Simulation summary

Compound; Space group; System; Theory; Result; experimental value
HfCaO₃; R3̄, No. 148; -; B1WC; theoretical smallest direct gap 6.524 eV; -
BaSbO₃; R3̄, No. 148; -1.5% equibiaxial strain in (112̄0); HISS+SOC; "theoretical smallest direct gap 3.414 eV; energy relative to the unstrained cell 4.792 meV/atom; mean in-plane stress, positive in tension -3.624 GPa"; unstrained BaSbO3 (breathing-distorted cubic perovskite, Fm-3m): smallest direct gap 2.54 eV (powder, 300 K, diffuse reflectance spectroscopy)